DFT results

| crystal | space group | case | theory | remark | result | experiment |
|---|---|---|---|---|---|---|
| Nb1 V1 W2 | P2/m | - | PET-OMat-S (machine-learned potential) | - | cell volume per atom 16.0 A^3/atom | - |
| wurtzite-derived zinc silicon nitride | - | at 20 GPa | r2SCAN | - | cell volume per atom 9.5 A^3/atom | - |
| Hf1 O4 V1 | R-3m | - | CHGNet 0.3.0 (machine-learned potential) | without LO-TO splitting | ω<sub>max</sub>(Γ) 603 cm^-1 | - |
| O1 Rb1 | F-43m | - | MACE-MPA-0 (machine-learned potential) | - | energy difference ΔE with respect to the P-62m phase 428.1 meV per atom | - |
| GaAl2P2N | Imm2 | - | PBEsol | - | lowest zone-center optical phonon frequency (negative if imaginary) 105.1 cm^-1 | - |
| WC-type vanadium mononitride | - | - | PBE | - | Fermi velocity averaged over the Fermi surface 2.496 10⁵ m/s | - |
| AlN | Fm-3m | -3% biaxial strain in the (001) plane, other dimensions held | HSE06@PBE | - | calculated smallest direct gap 7.625 eV | AlN (F-43m): smallest direct gap 5.93 eV (film, spectroscopic ellipsometry) |
| 2D layered caesium antimony iodide | - | +2.4% biaxial strain in the (0001) plane, other dimensions held | PBE | - | direction-averaged optical dielectric constant 4.802; polarization-averaged long-wavelength refractive index 2.191 | - |
| Co1 Mn1 O6 Sr2 | P4/mmm | - | PBE | - | length of lattice vector a 3.807 angstrom; lattice parameter c 7.789 angstrom; density ρ 5.664 g/cm^3; mean distance to the closest neighbouring atom 2.064 angstrom; distance from oxygen to the closest atom in its first coordination shell 1.904 angstrom; longest O–neighbour distance in the first coordination sphere 1.976 angstrom | - |
| ordered Sc<sub>0.8</sub>Al<sub>0.2</sub>N | R-3m | - | BLYP | - | cell volume per atom 11.3 A^3/atom | - |
| TaNbO5 | Pmn21 | -1.5% uniaxial strain along [001] | r2SCAN | - | elastic strain energy 2.362 meV per atom; uniaxial stress (+ tensile, − compressive) -3.470 GPa | - |
| SnSi3O8 | P3m1 | - | SevenNet-l3i5+D3(BJ) (machine-learned potential) | - | ΔH<sub>f</sub> -2.32 eV per atom | - |
| Cu2 Ni1 | I4/mmm | on the lattice of PtCu2 | PBE | - | Fermi velocity averaged over the Fermi surface 4.264 10⁵ m/s | - |
| Ge4 Se1 Sn1 Te4 | Cm | +1% biaxial strain in the (010) plane | PBEsol | - | cell volume per atom 26.5 A^3/atom | - |
| ordered Sc<sub>0.75</sub>In<sub>0.25</sub>N | C2/m | -1% biaxial strain in the (001) plane | PBE | - | calculated band gap 0.97 eV | - |
| wurtzite mercuric selenide | P6<sub>3</sub>mc | - | r2SCAN | doubtful | ΔH<sub>f</sub> -0.24 eV per atom | HgSe (F-43m): formation enthalpy -59.5 kJ/mol (298 K) |